Formula  Space group  Case  measured  Functional  Remark  Result
orthorhombic strontium palladium antimonide (SrPd2Sb)  #62  (010) surface, 10.6-Å-thick slab  -  HSE  doubtful: it includes the strain energy of another functional's geometry  surface formation energy 0.93 J m⁻²
D022 niobium trialuminide  -  As dopant on an Al site (site 1 of 2), 1 out of 27  -  SCAN+rVV10  doubtful: it includes the strain energy of another functional's geometry  substitution energy E_sub 1.15 eV
rhombohedral Ru-Ir compound Ru4Ir  #166  neutral interstitial N, calculated in a cell of 35 atoms  -  r²SCAN  -  largest displacement magnitude among host-lattice atoms 0.132 Å
tetragonal palladium cobalt germanide (PdCoGe)  #129  -  -  LDA  -  electronic DOS in a window of about ±0.4 eV centered on the Fermi energy 0.986 states/eV per atom; degree of spin polarisation around E_F -41.89 %; largest single-site spin moment (m_max) 0.532 Bohr magnetons
NbWMoSe6  Cm  -  -  OFR2  doubtful: it includes the strain energy of another functional's geometry  formation energy -0.76 eV/atom
monoclinic scandium oxide (Sc6O5)  #12  (010) surface, 4.7-Å-thick slab  -  r²SCAN  -  average nearest-neighbor distance 2.166 Å; slab thickness d between the centres of the outermost atoms 3.360 Å; shortest interatomic distance d_min 2.113 Å
tetragonal Bi2OS2  #129  C dopant on a S site (4-fold site), dopant: C, 12.5%  -  HSE06+D3(BJ)  -  theoretical highest occupied to lowest unoccupied eigenvalue gap 0.000 eV
delafossite silver aluminum oxide  #166  -  band gap 3.2 eV (3-layer polytype, powder, diffuse reflectance)  B1WC  -  theoretical maximum gap around the Fermi energy 2.739 eV; theoretical highest occupied to lowest unoccupied eigenvalue gap 2.739 eV